First-principles data

Task: estimate the PBEsol result for CaB2ZrS3O3 (P1, no. 1).
Answer: average volume per atom 14.9 Å3/atom

Q: What does HISS+SOC give for InAl4N2P3 (R3m) (+2% biaxial strain in the (10-10) plane)?
A: The average volume per atom is 17.4 Å3/atom.

Task: estimate the r2SCAN result for ScInAl2N4 (C2/m, no. 12) (biaxially strained by +0.8% in the (100) plane).
Answer: average volume per atom 10.3 Å3/atom

Q: What does GAM give for Ga2STe2 (Cc, no. 9)?
A: The average volume per atom is 31.9 Å3/atom.

Q: What does PET-OMAD-S (machine-learned potential) give for CuGaS2 (Cc, no. 9)?
A: The average volume per atom is 18.3 Å3/atom.
In the lab, CuGaS2 (I-42d) shows a volume of 18.72 Å³/atom (diffraction).

Task: estimate the r²SCAN+SOC result for A15 V3Sb.
Answer: average volume per atom 14.7 Å3/atom
When it is measured, the volume is 14.71 Å³/atom (diffraction).

Task: estimate the PBEsol result for AgHg2InTe4 (I-42m, no. 121).
Answer: average volume per atom 33.7 Å3/atom

Q: What does r2SCAN give for α-Zn2V2O7?
A: The average volume per atom is 13.2 Å3/atom.
Measurements on Zn2V2O7 (C2/m) find a volume of 12.71 Å³/atom (diffraction).

Task: estimate the N12 result for In3BN3P (P3m1, no. 156) (biaxially strained by +1% in the (11-20) plane).
Answer: average volume per atom 14.7 Å3/atom

Q: What does LDA give for Nb4Co3Ir (I4/mmm) (-1.5% uniaxial strain along [110])?
A: The average volume per atom is 13.9 Å3/atom.

Task: estimate the PET-OMat-S+D3(BJ) (machine-learned potential) result for ScAl3N4 (Amm2, no. 38).
Answer: average volume per atom 11.8 Å3/atom

Q: What does HSE06 give for TiRu2RhAl2 (Cmmm, no. 65)?
A: The average volume per atom is 13.5 Å3/atom.